cubic PdCd<sub>3</sub> intermetallic (Pm-3m, no. 221), Co<sub>Pd</sub> center, 1 of 8 replaced
functional: GGA-PBE
density of states within about 0.4 eV of the Fermi level: 0.399 states/eV per atom

beta-GaN, (110) slab, 8.1 Å thick layer
functional: HSE06@PBE
ionization energy: 6.64 eV
experiment: GaN (P63mc): ionisation energy = 7.5 eV (p-type; sum of electron affinity and band gap)

marcasite-type CuSe<sub>2</sub>, (100) slab, 10.1 Å thick layer
functional: GGA-PBE
mean distance to the nearest neighbour: 2.408 Å
distance between the film's outermost nuclei: 9.438 Å
shortest distance between two atoms: 2.365 Å

ZrSi2-type HfSi<sub>2</sub>, (001) slab, 3.7 Å thick layer
functional: PW91
work function: 4.13 eV
experiment: HfSi2 (Cmcm): work function = 4.51 eV (298 K)

orthorhombic cobalt platinum silicide (CoPtSi<sub>2</sub>) (Pmn2<sub>1</sub>, no. 31), (100) slab, 8.6 Å thick layer
functional: PW91
remark: doubtful: it includes the strain energy of another functional's geometry
surface energy: 2.07 J/m2

trigonal Se (P3<sub>2</sub>21, no. 154), Cl<sub>Se</sub> center, 1 of 27 replaced
functional: PBE+D3(BJ)
lattice constant a: 4.010 Å
lattice constant c: 5.200 Å
mean distance from the doped site to its 2 nearest neighbours: 2.844 Å
change in volume per atom: -0.697 %

rhombohedral MoS<sub>2</sub>, sheet, 1-layer-thick film
functional: PBE+D3(BJ)
hole mass (harmonic mean over directions): 0.584 m_e

AlGa3N4 (P-43m)
functional: rSCAN
theoretical band gap: 2.97 eV
experiment: Al0.25Ga0.75N (alloy): optical gap = 4.2 eV (film, nanostructure, 10 K, approximate absorption edge, waveguide layer in GaN quantum dot heterostructure, photoluminescence excitation)

cubic CoCuAl intermetallic (F-43m, no. 216)
functional: r²SCAN
net magnetic moment: 0.48 μB/atom

Hf<sub>3</sub>S<sub>5</sub>Te, sheet
functional: GGA-PBE
remark: doubtful
ionization energy: 5.13 eV

Cd4SeTe3 (Cm), (010) surface, 6.9 Å film
functional: HSE06@PBE
ionization energy: 6.00 eV

tetragonal ordered Ta<sub>0.5</sub>Nb<sub>0.5</sub>C (P4/mmm, no. 123), (110) slab, 8.9 Å thick layer
functional: RPBE
work function: 3.25 eV

bcc Fe (Im-3m, no. 229), (110) slab, 5.9 Å thick layer
functional: GGA-PBEsol
net magnetic moment: 2.50 μB/atom

ordered Mg<sub>0.2</sub>Zn<sub>0.8</sub>S, (11-20) film, thickness t ≈ 8 Å (ordered-cell indices), Se substitution at the outermost S sites
functional: revPBE
electron affinity: 3.39 eV

cubic strontium chromium rhenium oxide (Sr<sub>2</sub>CrReO<sub>6</sub>) (Fm-3m, no. 225)
functional: SCAN
remark: doubtful
net magnetic moment: 0.10 μB/atom
experiment: Sr2CrReO6 (Fm-3m): saturation moment per atom = 0.129 μB (film, magnetometry)

tetragonal ruthenium palladium nickel germanide (RuPd<sub>2</sub>NiGe<sub>2</sub>) (P-4m2, no. 115), neutral V<sub>Ni</sub> center, 24-site supercell
functional: r²SCAN
density of states within about 0.4 eV of the Fermi level: 0.524 states/eV per atom

CdGeP<sub>2</sub> chalcopyrite
functional: vdW-DF-cx
hole mass (harmonic mean over directions): 0.124 m_e

monoclinic ordered AlP<sub>0.75</sub>As<sub>0.25</sub> (Pm, no. 6), neutral P<sub>i</sub> center, 32-site supercell, all Δμ = 0 relative to the elemental phases
functional: WC
remark: doubtful: it includes the strain energy of another functional's geometry
formation energy: 3.17 eV

orthorhombic SnGe<sub>2</sub>O<sub>6</sub> (C222, no. 21)
functional: LDA
volume: 17.9 Å³/atom

β-PbO, Ag<sub>Pb</sub> center, 1 of 16 replaced
functional: LDA
net spin moment of the cell: 1 μB
largest spin moment on one atom: 0.294 μB

monoclinic iron cobalt oxide (FeCoO<sub>4</sub>) (P2/m, no. 10), sheet, 1-layer-thick film
functional: LDA
work function: 7.82 eV

rhombohedral ordered In<sub>0.8</sub>Ga<sub>0.2</sub>As (R3m, no. 160), (11-20) slab, 8.5 Å thick layer
functional: GGA-PBEsol
electron affinity: 4.04 eV

Pt2Mo-type MoNi2 (Immm), (110) surface, 10.5 Å film
functional: GGA-PBE
density of states within about 0.2 eV of the Fermi level: 0.855 states/eV per atom

orthorhombic CoNiGeSi (Pmm2, no. 25), (110) slab, 6.7 Å thick layer
functional: r²SCAN
work function: 4.75 eV